Calculated properties

delafossite copper gallium oxide by r²SCAN -> bulk modulus 175 GPa; vs experimental value: bulk modulus = 202 GPa (delafossite, powder)
MgHgSi$_{2}$P$_{4}$ in I$\bar{4}$ by r²SCAN -> bulk modulus 82 GPa
V$_{5}$Ga$_{2}$C$_{3}$ in R$\bar{3}$m by r²SCAN -> bulk modulus 204 GPa
Heusler ScPd$_{2}$Sn in Fm$\bar{3}$m by r2SCAN+rVV10 -> bulk modulus 143 GPa